compound & space group & system & theory & result & measured \\
\hline
ceria (CeO2) & Fm-3m & (111) surface, 9.3 Å film & HSE & ionization potential 7.22 eV & CeO2 (Fm-3m): ionisation energy = 7.55 eV (film, (111) face, photoelectron spectroscopy) \\
NbVC & P3m1 & P_C (next to 6 V), 1 in 12 & rev-vdW-DF2 & density of states within about 0.4 eV of the Fermi energy 0.646 states/eV per atom & - \\
TiMo2TaS8 & P-6m2 & - & HSEsol & density of states within about 0.4 eV of the Fermi energy 0.213 states/eV per atom & - \\
CuSn2GaO4 (100) surface & C2/m & 16.9 Å film & r2SCAN+D3(BJ)-ATM & computed smallest direct gap 1.461 eV & - \\
chromium(III) iodide (CrI3) & R-3 & 2D sheet, 2 layers & LDA & largest atomic spin magnetic moment 2.846 μB; spin-orbit-induced magnetic anisotropy energy (positive for an easy axis) 0.159 meV/atom; MAE per unit area of the film (positive for easy axis) 0.976 mJ/m²; orbital magnetic moment of the most magnetic element 0.095 μB & - \\
ZrGaSe & P4/nmm & Ga_Zr^{0}, 24-atom cell & GGA-PBEsol & density of states within about 0.4 eV of the Fermi energy 0.481 states/eV per atom & - \\
Lu3InO6 & R-3 & - & HSE & computed VBM–CBM gap 4.88 eV & - \\
Hf2VS4Te2 & - & neutral vanadium antisite on the Te site in a sheet, 27-atom cell, from the pure elements & r²SCAN & energy of formation 2.50 eV & - \\